First-principles data

Ca2SnSe2S (Imm2), +2.25% biaxial strain in the (001) plane by DFT (r2SCAN) => frequency of the lowest Γ-point optical mode (negative values denote imaginary frequencies) -55.20 cm^-1, average ε∞ 8.572, isotropically averaged refractive index n(λ → ∞) 2.928
Ag2Zn2In2Se5S (P1) by SevenNet-0+D3(BJ) (machine-learned potential) => volume per atom 25.4 Å³ per atom
NaBiSn2O6 (Imm2) by sX-LDA => calculated band gap 3.35 eV
In6NP2As3 (P3m1), +2% biaxial strain in the (0001) plane, other dimensions held by DFT (r2SCAN) => average nearest-neighbour interatomic distance 2.519 angstrom, shortest In–neighbor distance in the first coordination shell 2.170 angstrom, longest In bond length in the first coordination shell 2.659 angstrom
SrCaAu2Zn (Imm2) by hybrid DFT (HSE06) => electronic density of states near the Fermi level (within about 0.2 eV) 0.372 states/eV per atom
BaMoF6 (R-3m) by DFT-PBEsol => volume per atom 14.7 Å³ per atom
Cd2HgZnSe4 (Cm), -1.6% biaxial strain in the (001) plane by DFT (r2SCAN) (remark: without LO-TO splitting) => highest-frequency Γ mode without LO–TO splitting 212 cm^-1
HfSi5C4Ge2 (P3m1) by DFT-PBEsol (remark: without LO-TO splitting) => highest-frequency Γ mode without LO–TO splitting 860 cm^-1
CsLiSnBr6 (P312) by DFT-PBEsol => bulk modulus B 12 GPa
La2YRh3C6 (C2) by hybrid DFT (HSE06) => volume per atom 14.3 Å³ per atom
MoRh2Al (P4/mmm) by DFT (r2SCAN) => E_f -0.65 eV atom⁻¹
BaAl2Te4 (Cccm) by DFT-PBEsol => calculated band gap 1.39 eV
SrAlO3 (Pm-3m), +1.5% shear strain between [110] and [001] by DFT (r2SCAN) (remark: without LO-TO splitting) => highest-frequency Γ mode without LO–TO splitting 632 cm^-1
Na2Cu2ZrS4 (C2/m) by DFT-PBEsol => frequency of the lowest Γ-point optical mode (negative values denote imaginary frequencies) 74.65 cm^-1
Ge3N4 (P31c), +1.2% uniaxial strain along [11-20] by DFT-PBEsol (remark: without LO-TO splitting) => highest-frequency Γ mode without LO–TO splitting 873 cm^-1 [expt.: unstrained Ge3N4 (Fd-3m): highest zone-centre phonon = 854 cm⁻¹ (polycrystal, Raman)]
FeNi3B2 (Fmm2) by DFT (r2SCAN) (remark: not the ground state) => frequency of the lowest Γ-point optical mode (negative values denote imaginary frequencies) 118.0 cm^-1